First-principles data

Mg7Se6Te (R3m) was studied in MACE-MPA-0 (machine-learned potential) (remark: without LO-TO splitting), where its top zone-centre optical mode equals 308 cm⁻¹.
Measurements on unstrained As2Te3 (alpha, monoclinic, C2/m) find a highest zone-centre phonon of 200 cm⁻¹ (powder, 300 K, Raman spectroscopy). Within rVV10, α-arsenic tritelluride (C2/m, no. 12) (-4.5% uniaxial strain along [001], other dimensions held) (remark: without LO-TO splitting) is found to have a top zone-centre optical mode of 182 cm⁻¹.
Within PET-OMat-S (machine-learned potential), CuSbTe (C2/c, no. 15) (remark: without LO-TO splitting) is found to have a top zone-centre optical mode of 199 cm⁻¹.
La2SH4 (R-3m, no. 166) was studied in GGA-PBEsol (remark: without LO-TO splitting), where its top zone-centre optical mode equals 1123 cm⁻¹.